Th3N4 (R-3m): calculated and measured properties

### Lattice constant a
| source | value | notes |
|---|---|---|
| OFR2 | 3.857 Å | calculated |
| optB86b-vdW | 3.874 Å | calculated |
| vdW-DF2 | 3.945 Å | calculated |
| HSE06 hybrid DFT | 3.856 Å | calculated |
| PBE0 | 3.857 Å | calculated |
| DFT (PBEsol) | 3.854 Å | calculated |
| DFT-LDA | 3.838 Å | calculated |
| revPBE | 3.889 Å | calculated |
| DFT (PBE) | 3.879 Å | calculated |
| vdW-DF3-opt2 | 3.872 Å | calculated |
| SCAN | 3.867 Å | calculated |
| HSEsol | 3.841 Å | calculated |
| B3LYP | 3.887 Å | calculated |
| r2SCAN meta-GGA | 3.874 Å | calculated |
| expt. | 3.875 Å | diffraction |
| expt. | 3.871 Å | hR7 |